Calculated properties

We ran G0W0@r²SCAN, before the exciton on AcAlF6 (R-3) and found that its calculated fundamental gap from G0W0 without electron–hole interaction is 12.44 eV. We ran PBEsol+DMFT at 600 K on monoclinic FeAl<sub>2</sub>I<sub>8</sub> (C2/m) and found that its proportion of states on the magnetic ions at that gap's poorer edge is 7 %. We ran r²SCAN+rVV10 on CsLi2BP2 (I4/mmm) and found that its total magnetic moment per atom is 0.0 Bohr magnetons per atom. When Sc2Pt (Fddd) is calculated with DFT (PBE), the cell volume per atom is 21 Å³ per atom. Experiment gives Sc2Pt (Pnma) a volume of 20.24 Å³/atom (diffraction). We ran DFT (r2SCAN) on ReMnSi (Pnma) and found that its r2SCAN saturation magnetization μ_0M_s is 0.00 T. When tetragonal Li<sub>2</sub>Ni<sub>3</sub>CuGe<sub>2</sub> (P-4m2) is calculated with DFT (r2SCAN), the cell volume per atom is 11 Å³ per atom. When LiLaSiS4 (Ama2) is calculated with HSEsol, the E<sub>form</sub> is -1.6 eV per atom. We ran r²SCAN+U on monoclinic MnZr<sub>2</sub>Cl<sub>6</sub> (C2/m) and found that its crystal density is 3.52 g/cc and its signed distance to the hull of all other phases (positive above) is 37 meV per atom.